[r²SCAN] NbTiC (space group P4/nmm): E_form = -0.6 eV per atom
[PET-OMat-S (machine-learned potential)] CuMg3Zn2 (space group Amm2, No. 38): arithmetic mean of the Voigt and Reuss shear moduli = 22.69 GPa, Hill-averaged Young's modulus = 57.89 GPa, Poisson's ratio (Voigt–Reuss–Hill average) = 0.276, aggregate compressional wave velocity VP = 4.253 km s⁻¹, transverse elastic wave velocity in the polycrystal = 2.366 km s⁻¹, Debye characteristic temperature from elastic data = 298.0 K
[r²SCAN] Zr2Hf3TiO2 (space group Imm2): near-Fermi-level density of states (DOS, window half-width ≈ 0.4 eV) = 0.472 states/eV per atom, highest zone-center phonon frequency of the computed cell = 533.1 cm^-1, ZrTi2O–ZrHf2O mixing energy (Cmmm endmembers as reference) = 10.31 meV/atom
[GFN1-xTB (tight binding)] In4NPAs2 (space group P-42m, No. 111): cell volume per atom = 24 A^3/atom
[GGA-PBEsol] Hf2RhZn (space group Fm-3m, No. 225) (remark: without LO-TO splitting): highest optical phonon frequency at Γ = 171 cm^-1
[HSE] Te2O2I7Br (space group P1, No. 1), in the W2O2I7Br lattice: theoretical minimum vertical band gap = 0.852 eV
[BEEF-vdW] Na2SnZrS4 (space group P2/m): highest zone-center phonon frequency of the computed cell = 290.3 cm^-1
[HSE] TiRhPt (space group P63/mmc, No. 194): E_form = -1.0 eV per atom
[AM05] Ni4InSb (space group C2/m, No. 12): near-Fermi-level density of states (DOS, window half-width ≈ 0.2 eV) = 0.657 states/eV per atom
[EAM (force field)] Pt2Cu5Ni (space group I4/mmm), +2% biaxial strain in the (100) plane: cell volume per atom = 12 A^3/atom
[evGW0@PBEsol] YAuTe2 (space group R-3m, No. 166): theoretical energy gap = 1.7 eV
[r²SCAN] InGaAlAs3 (space group Cm, No. 8): conduction-band effective mass = 0.07 mₑ
[v2-sregTM] Mg2CdZnO4 (space group R-3m), +3% uniaxial strain along [0001]: theoretical minimum vertical band gap = 1.809 eV
[rev-vdW-DF2] Sr4As2ClBr (space group P2/m, No. 10), ε_biax = -1% in the (100) plane: strain energy Es = 1.308 meV/atom, mean in-plane normal stress in the tension-positive convention = -0.661 GPa
[r²SCAN] Sr3Sc4O9 (space group R-3, No. 148): conduction-band effective mass = 0.86 mₑ
[r²SCAN] monoclinic gallium oxide, P = 10 GPa: longest center-to-vertex distance in the Ga coordination polyhedron = 2.037 Å, volume change = -5.016 %
[GW (G₀W₀@PBE)] fluorite-type SrCl2 (space group Fm-3m), -3% biaxial strain in the (001) plane: theoretical energy gap = 7.6 eV [measured: unstrained SrCl2 (Fm-3m): band gap 7.5 eV (Cl K and L2)]
[r²SCAN] Mo2WRu3Ni6 (space group C2/m), -2.4% biaxial strain in the (001) plane: cell volume per atom = 12 A^3/atom
[r2SCAN+D4] CdZn3O4 (space group P-4m2, No. 115): directionally averaged hole effective mass (harmonic mean) = 0.390 mₑ
[vdW-DF3-opt1] KNaC2N2 (space group C2/c, No. 15) (remark: doubtful): directionally averaged hole effective mass (harmonic mean) = 3.496 mₑ
[r²SCAN] Ta3Mo3Al2C4 (space group P-3m1, No. 164): cell volume per atom = 13 A^3/atom
[r²SCAN] magnesium tantalate (space group C2/m, No. 12) (remark: doubtful): conduction-band effective mass = 1.64 mₑ
[GGA-PBEsol] Cd6SeSTe4 (space group C2, No. 5) (remark: doubtful: it relaxed to a cell whose proportions differ from the given one's by over 8%; without LO-TO splitting): highest optical phonon frequency at Γ = 258 cm^-1
[PET-OMat-S+D3(BJ) (machine-learned potential)] NaHg2AlS4 (space group I-42m): arithmetic mean of the Voigt and Reuss shear moduli = 12.56 GPa, Hill-averaged Young's modulus = 34.64 GPa, elastic constant C11 = 70.81 GPa, elastic constant C12 = 49.87 GPa, elastic constant C13 = 43.78 GPa, elastic constant C33 = 44.36 GPa
[MACE-MPA-0+D3(BJ) (machine-learned potential)] Al2Ga2SbAs3 (space group Pmm2, No. 25), (001) biaxial strain, ε∥ = +1.5%, ε⊥ = 0: strain energy Es = 4.959 meV/atom, mean in-plane normal stress in the tension-positive convention = 2.098 GPa
[TASK] MgInGaTe2S2 (space group P1): directionally averaged hole effective mass (harmonic mean) = 0.514 mₑ
[GGA-PBEsol] Au5Al (space group P4/mmm, No. 123): cell volume per atom = 17 A^3/atom
[HISS+SOC] La3RhAl3Ge2 (space group P-62m, No. 189): near-Fermi-level density of states (DOS, window half-width ≈ 0.2 eV) = 0.213 states/eV per atom
[GGA-PBEsol] CdSiSb2 (space group I-42d): arithmetic mean of the Voigt and Reuss shear moduli = 24.24 GPa, Hill-averaged Young's modulus = 62.83 GPa, elastic constant C11 = 74.93 GPa, elastic constant C12 = 39.41 GPa, elastic constant C13 = 41.21 GPa
[r²SCAN] Zn2SbTe (space group P-6m2, No. 187): E_form = 0.0 eV per atom
[OFR2] cubic BaMoO3, +1% axial strain in the [001] direction: cell volume per atom = 13 A^3/atom
[r²SCAN] In3PBi2 (space group P3m1, No. 156) (remark: doubtful; metallic, and in good metals electrons carry most of the heat; the lattice part leaves out scattering by electrons, so may be too high): isotropic average of the lattice thermal conductivity tensor at room temperature = 3.099 W/mK, κL perpendicular to c at room temperature = 3.210 W/mK, lattice thermal conductivity parallel to c (300 K) = 2.878 W/mK, κl,avg (300 K, no isotope scattering) = 3.101 W/mK